Within PBE0@PBE, In3Ga3P5As [P3m1, #156] is found to have a calculated Eg (direct) of 1.419 eV.
Sn3GeO8 [Cm, #8] (with the lattice vectors of Ti3GeO8) was studied in optB88-vdW, where its calculated Eg (direct) equals 2.280 eV.
ZrSn3S8 [C2/m, #12] (-0.5% [010] uniaxial strain) was studied in PBE0@PBE, where its calculated Eg (direct) equals 2.294 eV.
Cd3Al2SnO8 [Cm] was studied in DFT-LDA, where its calculated Eg (direct) equals 0.967 eV.
Mg3S2Se [P-3m1, #164] was studied in GW (G0W0@PBE), where its calculated Eg (direct) equals 4.292 eV.
wurtzite lithium fluoride ((11-20) in-plane biaxial strain of +2%, no out-of-plane cell relaxation) was studied in PBE0@PBE, where its calculated Eg (direct) equals 10.45 eV. Experiment gives unstrained LiF (rock salt, Fm-3m) a band gap of 13.7 eV (mostly low-temperature values).
Within PBE0@PBE, Al5BN6 [R3, #146] (ε_biax = +0.5% in the (0001) plane) is found to have a calculated Eg (direct) of 6.341 eV.
tungsten triselenide [P4/ncc, #130] was studied in HSE03, where its calculated Eg (direct) equals 0.643 eV.
CdZnTe2 [P-4m2] (-1.5% uniaxial strain along [100], other dimensions held) was studied in HSE06@PBE, where its calculated Eg (direct) equals 1.695 eV.
Within HSE, a nanosheet of BiSbS3 is found to have a calculated Eg (direct) of 1.737 eV.
InGaAsSb [R3m, #160] was studied in HSE, where its calculated Eg (direct) equals 0.506 eV.
GeSSe [P3m1, #156] (with the lattice vectors of SnSSe) was studied in r²SCAN+rVV10 (remark: doubtful: the gap is so narrow that the bands may be crossed or inverted), where its calculated Eg (direct) equals 0.278 eV.
Ag5PS4Cl2 [Amm2] (+2.25% shear strain between [001] and [100]) was studied in PBE0@PBE, where its calculated Eg (direct) equals 3.639 eV.
Within GGA-PBEsol, CdHgS2 [P-4m2, #115] ((001) in-plane biaxial strain of -2.25%, no out-of-plane cell relaxation) is found to have a calculated Eg (direct) of 0.234 eV.
Within r²SCANh, delafossite ScCuO2 [R-3m, #166] (6 GPa) is found to have a calculated Eg (direct) of 3.288 eV. When ScCuO2 (3-layer polytype, R-3m) at ambient pressure is measured, the optical gap is 3.88 eV (powder, UV-vis absorption spectra).
GaB2Sb3 [Cc, #9] was studied in LAK, where its calculated Eg (direct) equals 1.284 eV.
Within TASK, MgLaLuO4 [I4mm, #107] is found to have a calculated Eg (direct) of 4.393 eV.
Within HSE06@PBE, cubic perovskite caesium cadmium fluoride (ε_biax = +3% in the (111) plane) is found to have a calculated Eg (direct) of 6.020 eV.
Within PBE0@PBE, Y2InGaO6 [P-6m2, #187] (+3.6% [11-20]/[0001] shear strain) is found to have a calculated Eg (direct) of 4.634 eV.
Within r²SCAN, BaTe3 [P-421m] (+2.4% uniaxial strain along [100]) is found to have a calculated Eg (direct) of 0.923 eV.
Within PBEsol0, MgSnO2 [P4mm, #99] is found to have a calculated Eg (direct) of 3.419 eV.
Sc2InGaO6 [R3, #146] was studied in PW91, where its calculated Eg (direct) equals 3.098 eV.
Within PBE+D3, InGaP2 [P-4m2] (on the lattice of InGaAs2) is found to have a calculated Eg (direct) of 0.169 eV. In the lab, unstrained InGaP2 (alloy, F-43m) shows a band gap of 1.9 eV (295 K).
Within B3LYP, Mg4SeTe3 [Cm, #8] (ε_biax = +3% in the (001) plane) is found to have a calculated Eg (direct) of 3.056 eV.